Computed values

compound	symmetry	case	expt.	theory	remark	result
K₃NaTe₂O₈	P3̄m1	-	-	optB88-vdW	-	cell volume per atom 17.4 A^3/atom
Na3H6TaO7	R3	-	-	PBE0	-	theoretical bandgap 6.65 eV
TaTiN₂	P4/mmm	+0.8% biaxial strain in the (001) plane	-	CHGNet 0.3.0 (machine-learned potential)	-	strain energy E_s 1.081 meV/atom; mean in-plane stress σ_∥ (positive = tensile) 1.889 GPa
Ge₃Si	P3m1	+1.2% uniaxial strain along [1-100]	-	PBE	-	cell volume per atom 23.2 A^3/atom
HfTi₂C₃	P3̄m1	-	-	revTPSS	-	DOS within ~0.2 eV of E_F 0.146 states/eV per atom
Pb₃Hf₂TiO₉	Pm	-	-	PW91	doubtful	harmonic average of the effective mass of holes over crystal directions 0.563 m₀
MoMn₅Ir₂	Amm2	+1.6% biaxial strain in the (010) plane, other dimensions held	-	MACE-MPA-0 (machine-learned potential)	-	strain energy E_s 5.237 meV/atom; mean in-plane stress σ_∥ (positive = tensile) 3.822 GPa
rhombohedral perovskite lanthanum aluminate	-	+1.6% biaxial strain in the (0001) plane, other dimensions held	-	optB88-vdW	doubtful	harmonic average of the effective mass of holes over crystal directions 1.671 m₀
WMoN₂	P3̄m1	on the lattice of TaMoN2	-	PBE	-	DOS within ~0.2 eV of E_F 0.468 states/eV per atom
vacancy-ordered double perovskite cesium hexachloroplatinate	Fm3̄m	+1% uniaxial strain along [111]	-	WC	-	harmonic average of the effective mass of holes over crystal directions 3.365 m₀
CaYGaO₄	I4mm	-	-	HSE06@PBE	-	theoretical E_g (direct) 5.862 eV
silica (SiO₂)	P6₂22	-	SiO2 (amorphous, glass): formation enthalpy = -903.49 kJ/mol	MACE-MPA-0+D3(BJ) (machine-learned potential)	-	formation energy -2.99 eV per atom
BaAlSiH	P3m1	-1% biaxial strain in the (0001) plane	-	PBE	doubtful	static k value 19.5
InAlPSb	R3m	-2% biaxial strain in the (0001) plane	-	SevenNet-l3i5 (machine-learned potential)	-	cell volume per atom 27.7 A^3/atom
titanium disulfide (TiS₂)	Fm3̄m	on the lattice of ZrS2	-	PBE	doubtful	DOS within ~0.2 eV of E_F 0.935 states/eV per atom
Zn2SSe	P-4m2	+2.25% biaxial strain in the (001) plane	-	LAK	-	strain energy E_s 4.299 meV/atom; mean in-plane stress σ_∥ (positive = tensile) 1.559 GPa
Cs₂SnSe₃	C2/m	-	volume = 41.20 Å³/atom (diffraction)	PBEsol	-	cell volume per atom 39.3 A^3/atom
TiSn₂S₄Se₂	P3m1	-	-	r2SCAN+D3(BJ)	-	harmonic average of the effective mass of holes over crystal directions 0.216 m₀
rhombohedral BiFeO3	R3c	+2% uniaxial strain along [0001]	unstrained BiFeO3 (rhombohedrally distorted perovskite, R3c): ordered moment = 4.11 μB (single crystal, for Fe)	HSE03	not the ground state	highest spin moment of any atom 4.217 μB
α-strontium disilicide	-	+0.75% biaxial strain in the (001) plane	-	PBEsol	-	softest optical mode frequency at q = 0 (negative if unstable) 61.76 cm⁻¹
Al2O3	R3m	-0.75% biaxial strain in the (0001) plane	unstrained Al2O3 (R-3c): volume = 8.47 Å³/atom (300 K, diffraction)	SevenNet-l3i5 (machine-learned potential)	-	cell volume per atom 9.2 A^3/atom
PdIn	Pm3̄m	-	-	PBE	-	DOS within ~0.2 eV of E_F 0.393 states/eV per atom; average electron speed at the Fermi level 9.509 10⁵ m/s
zirconium nitride (ZrN)	P6₃/mmc	+1% uniaxial strain along [0001]	-	SevenNet-l3i5 (machine-learned potential)	-	strain energy E_s 1.465 meV/atom; stress along the uniaxial loading direction (positive for tension) 3.822 GPa
TiTaRe₂	Pmmm	-	-	PET-OMAD-S (machine-learned potential)	-	cell volume per atom 15.3 A^3/atom